With HSE06, we obtain for the (110) face of AlRh8 in I4/mmm (d_slab = 17.0 Å) a calculated band gap of 0.00 eV.
With r2SCAN, we obtain for Co4RuZr in F-43m a magnetic moment of 1.29 μB/atom.
With r2SCAN+D3(BJ), we obtain for a neutral vacancy on the Hf sublattice (site 2 of 2) in Hf2S4Se2Sn in Cm (27-atom cell, μi = μi(pure element)) a formation energy of 7.18 eV.
With HSE06, we obtain for Cu3Ni in P-6m2 (remark: doubtful: the run may have ended in a false, metastable or unconverged electronic or spin state) a density of states within about 0.2 eV of the Fermi level of 0.299 states/eV per atom, a spin polarisation near the Fermi level of -21.56 % and a largest spin moment on one atom of 0.667 μB.
Calculations on an I dopant on a Se site (site 4 of 4) in HfS2Se2Zr in P3m1 (1-in-16 replacement) with optB86b-vdW (remark: doubtful) yield a net spin moment of the cell of 0.288 μB and a largest spin moment on one atom of 0.044 μB.
Calculations on a Ga dopant on a Co site in double perovskite CoO6Pb2Te in C2/m (1-in-4 replacement) with HSE06 (remark: doubtful: the moment doesn't fit the electron count, so bands are partly filled on this k-mesh) yield a calculated widest gap near the Fermi level of 1.918 eV, a calculated gap between filled and empty levels of 0.000 eV, a net spin moment of the cell of 8.5 μB and a largest spin moment on one atom of 2.698 μB.
With LDA, we obtain for a neutral vacancy on the Ge sublattice (site 5 of 5) in Ge5Sn in P-3m1 (36 atoms/cell) a density of states within about 0.4 eV of the Fermi level of 0.207 states/eV per atom.
With HSE12, we obtain for the (100) surface of Mo3CoNi2Si3 in Imm2 (3.7 Å film) a density of states within about 0.2 eV of the Fermi level of 0.256 states/eV per atom.
With r2SCAN+D3(BJ)-ATM, we obtain for the (11-20) face of MoN2V in P-6m2 (d_slab = 4.2 Å) a density of states within about 0.2 eV of the Fermi level of 0.707 states/eV per atom.
With PBEsol, we obtain for Cd5Hg2S4Se6Zn3 in Cm a volume of 25.1 Å³/atom.
With LDA+U, we obtain for BaSrNiF6 in P3m1 a largest spin moment on one atom of 1.724 μB.
Calculations on a Zn dopant on an In site in Ba2Ga3Ge4In in P-4m2 (1-in-4 replacement) with r2SCAN yield a lattice constant a of 4.849 Å, a lattice constant c of 10.06 Å, a mean distance from the doped site to its 4 nearest neighbours of 2.653 Å and a change in volume per atom of -1.552 %.
Calculations on the (010) face of Hf2NiSi2 in C2/m (d_slab = 5.8 Å) with HSE06 (remark: doubtful: it includes the strain energy of another functional's geometry) yield a surface energy of 2.58 J/m2.
With PBEsol, we obtain for cesium iodate (CsIO3) in Pmn2_1 a volume of 19.7 Å³/atom. Experimentally, CsIO3 (R3m) has a volume of 20.37 Å³/atom (296 K, diffraction).
Calculations on the (001) face of O4TiV in C2/m (d_slab = 6.2 Å) with PBEsol yield a work function of 5.45 eV.
Calculations on the (10-10) face of Ca3Ga3Ge2Rh in P-62m (d_slab = 11.9 Å) with HSE06 (remark: doubtful: it includes the strain energy of another functional's geometry) yield a surface energy of 0.93 J/m2.